compound	space group	system	expt.	method	mean atomic volume [Å³/atom]
In3PSb2	I-4m2	-	-	DFT-PBEsol	31.3
Hf2 K1 Lu1 Se6	Amm2, No. 38	-	-	DFT-PBE	28.9
Mo3 Nb1 S4 Se4	P3m1, No. 156	-	-	PBE+D3(BJ)	18.7
beta-quartz GeO2	P6222	-	GeO2 (P42/mnm): volume 9.21 Å³/atom (diffraction)	PBE+D3	16.9
HfSiO4	Cmmm	-	HfSiO4 (I41/amd): volume 10.73 Å³/atom (diffraction)	DFT-PBEsol	10.1
ordered Cd$_{0.25}$Zn$_{0.75}$O	Cm, No. 8	at 8 GPa	-	MACE-MPA-0 (machine-learned potential)	12.7
Cd3 Se1 Te2	P3m1, No. 156	-	-	PBE+D3	33.1
Mg1 S1	P6$_{3}$mc, No. 186	started as P63mc	Mg1 S1 (Fm-3m): volume 17.61 Å³/atom (diffraction)	PET-OMAD-S (machine-learned potential)	22.5
AlB2-type MgB$_{2}$	-	-	volume 9.68 Å³/atom (diffraction)	DFT-r2SCAN	9.5
YScAlN3	P3m1	+2.4% uniaxial strain along [1-100]	-	PET-OMAD-S (machine-learned potential)	11.3
Al1 C2 W3	P6$_{3}$/mmc, No. 194	+1.5% biaxial strain in the (0001) plane	-	MACE-MPA-0 (machine-learned potential)	12.4
Ag1 N1 O3	R$\bar{3}$c, No. 167	-	Ag1 N1 O3 (Pbca): volume 12.97 Å³/atom (diffraction)	DFT-PBE	14.0